Simulation summary

When the copper (100) surface with a quarter of its top-layer atoms replaced by tin is calculated with r2SCAN+rVV10 (remark: the added element's arrangement is assumed), the workfunction is 4.59 eV.
We ran PBEsol on r2SCAN geometries on one impact of a neutral 25 eV Ar atom on bare Si(100), with buckled dimers (p(2×2)) (incident along the normal, aimed at a point 0.1 Å from the middle of the widest gap between the top atoms, on a line that passes 2.00 Å from Si 1.4 Å below the top and 0.10 Å from Si 2.7 Å below the top, slab at 0 K, at the moment of the greatest force on the projectile) (remark: not checked against measurements; one trajectory, not a mean) and found that its P.E. w.r.t. the resting slab and a non-interacting projectile is 12.56 eV.
We ran RPBE//rev-vdW-DF2 on an iridium monosilicide(102) slab (Pnma) (outer planes as cut: Si/Ir/Si/Ir at depths of 0.0/0.1/0.4/1.0 Å, axes: 5.6 × 3.3 × 6.3 Å) (remark: not checked against measurements) and found that its workfunction is 4.90 eV. In the lab, IrSi (Pnma) shows a work function of 5.08 eV (photoemission in UHV).
We ran GGA-PBEsol on the L12 Al3Sc(111) / 7 atomic planes of Ta-terminated rock-salt TaN(111) / L12 Al3Sc(111) junction (written from the bottom layer up, lattice-matched with 4:13:4 surface cells, strains up to 2.1%, close-packed rows misoriented by 14° at the lower interface and 14° at the upper, upper lead a twin of the lower) (remark: the same calculation in r2SCAN missed its lab check; an idealized interface) and found that its work of adhesion between TaN and upper Al₃Sc is 3.72 J m⁻².